First-principles data

tetragonal ordered Mg0.5Zn0.5SiP2 (space group I-4, tetragonal)
functional: HSE06
HSE06 BTE lattice thermal conductivity κ_L in the best-conducting direction at room temperature: 19.58 W/(m·K)

orthorhombic cesium lanthanum silver sulfide (CsLa2AgS4) (space group Cmcm, orthorhombic)
functional: r2SCAN+rVV10
V/N: 28.1 A^3/atom

Ba3GeO (space group Pnma), temperature: 300
functional: HSE06
HSE06 BTE lattice thermal conductivity κ_L in the best-conducting direction at room temperature: 1.12 W/(m·K)
mean lattice contribution to the thermal conductivity at room temperature with all elements monoisotopic (Boltzmann equation, HSE06): 1.09 W/(m·K)
relative contribution of four-phonon processes to the scattering of heat-carrying modes at room temperature, from the Boltzmann transport equation with HSE06: 11.6 %
Λ_50 at room temperature (phonon BTE, HSE06): 8.8 nm
300 K lattice thermal conductivity (LTC) along a from the Peierls–Boltzmann equation using HSE06: 1.03 W/(m·K)
κ_ph,b (300 K, HSE06 BTE): 1.10 W/(m·K)
expt.: thermal conductivity 0.77 W/(m K) (polycrystal, 80.4% dense, 300 K, less the electrons' part, laser flash)

LiSr2ReO6 (space group I4/m), (213) surface
functional: r2SCAN+rVV10
surface energy: 1.04 J/m^2